DFT results

We ran HSE06 on MgNiAs (space group F-43m) (using the NiZnAs cell parameters) and found that its theoretical band gap is 0.00 eV.

We ran PBEsol on PbN3Br (space group P2_1/m) (using the PbN3Cl cell parameters) and found that its theoretical band gap is 2.65 eV.

We ran PBEsol on Bi3CuAg2 (space group P3m1) and found that its theoretical band gap is 0.00 eV.

We ran r2SCAN on PbCdS2 (space group P3m1) and found that its theoretical band gap is 1.47 eV.

When Ca3PSb (space group Pmmn) (using the Sr3PSb cell parameters) is calculated with TASK, the theoretical band gap is 1.83 eV.

When InAuNi (space group Imma) (+1.6% [010] uniaxial strain) is calculated with MS-B86bl, the theoretical band gap is 0.00 eV.

We ran HSE06 on Mg2CdS2Se (space group R3m) and found that its theoretical band gap is 2.62 eV.

We ran PBEsol on NbTi3 (space group Pmmn) ([100], [010] shear strain component = +0.75%) and found that its theoretical band gap is 0.00 eV. As measured, unstrained NbTi3 (phase not stated) has a band gap of 0 eV (a metal, no gap).

When Al2PAs (space group Pmn2_1) (-2.4% [010] uniaxial strain) is calculated with mBJ, the theoretical band gap is 2.19 eV.

When In2CN2O2 (space group P63/mmc) is calculated with PBEsol, the theoretical band gap is 1.98 eV.

When Sn2As2Se5 (space group P-3m1) ([1-100], [0001] shear strain component = +3%) is calculated with rev-vdW-DF2 (remark: doubtful: the gap is so narrow that the bands may be crossed or inverted), the theoretical band gap is 0.06 eV.

When Al5Cu2NiIr2 (space group Cm) ((010) biaxial strain, ε = -3%) is calculated with HSE12s, the theoretical band gap is 0.00 eV.

We ran sX-LDA on HfWN2 (space group P-6) (-1.6% biaxial strain in the (10-10) plane) and found that its theoretical band gap is 0.00 eV.

When Ni4PtCo2Fe (space group Pmmm) is calculated with optB86b-vdW, the theoretical band gap is 0.00 eV.

When WMo2S2Se4 (space group Cm) is calculated with HSE06+D3(BJ), the theoretical band gap is 1.48 eV.

We ran HSE12s+SOC on AuLa (space group P6_3/mmc) (using the LaPt cell parameters) and found that its theoretical band gap is 0.00 eV.

When InAs7O12 (space group P1) is calculated with HSE06+D3(BJ), the theoretical band gap is 3.43 eV.

When C16H10HgN4O2 (space group P-1) is calculated with HSE06+D3(BJ) (remark: doubtful: the cell isn't fully relaxed), the theoretical band gap is 2.88 eV.

We ran HSE06 on AgCa2GaS4 (space group Pmn21) and found that its theoretical band gap is 3.09 eV.

We ran HSE06 on Nb2N (space group P42/mnm) and found that its theoretical band gap is 0.00 eV. As measured, Nb2N (hexagonal, P63/mmc) has a band gap of 0 eV (a metal, no gap).

When ZrTeFI (space group R3m) (on the lattice of ZrTeHI) is calculated with r2SCAN+D3(BJ), the theoretical band gap is 0.36 eV.

We ran AM05 on cubic PdSe2 and found that its theoretical band gap is 0.00 eV. Experiment gives PdSe2 (layered pentagonal, Pbca) a band gap of 0.5 eV (optical transmission and reflection).

When MoO3 (space group Cmcm) (+1% [100] uniaxial strain) is calculated with LDA, the theoretical band gap is 0.00 eV. In the lab, unstrained MoO3 (Pnma) shows a band gap of 2.9 eV.

When C12H6N2O2S2 (space group P2_1/c) (at 6 GPa) is calculated with r2SCAN+D3(BJ), the theoretical band gap is 0.89 eV.

When ZnCaSrP2 (space group Cmc2_1) (-3% biaxial strain parallel to (001), zero out-of-plane strain) is calculated with PBEsol+D3(BJ), the theoretical band gap is 0.75 eV.

We ran HSE06 on Ti5Mo (space group P-3m1) (on the lattice of V5Mo) (remark: doubtful: it relaxed to a cell whose proportions differ from the given one's by over 8%) and found that its theoretical band gap is 0.00 eV.

We ran PBEsol0 on Pt2ZrSe6 (space group C2/m) ((001) biaxial strain, ε = +1.2%) and found that its theoretical band gap is 1.57 eV.

When Sn2TiZrSe2 (space group P4mm) is calculated with HSEsol, the theoretical band gap is 0.00 eV.

We ran evGW0@r2SCAN on Ge2H8N2 (space group P2_1/c) (at 2 GPa) and found that its theoretical band gap is 5.09 eV.

We ran HSE06 on WHfSe4 (space group P2/m) and found that its theoretical band gap is 0.00 eV.

When BiAs2Te3 (space group P-3m1) is calculated with PBEsol, the theoretical band gap is 0.00 eV.

When FeWTa2 (space group P4/mmm) (NM calculation) is calculated with HISS, the theoretical band gap is 0.00 eV.